(N2Se2S)(CF3SO3) (P21/c): calculated and measured properties

Volume: measured: 15.96 Å³/atom (diffraction) | calculated: r²SCAN+rVV10 15.15 Å³/atom; HSE06+D3 15.47 Å³/atom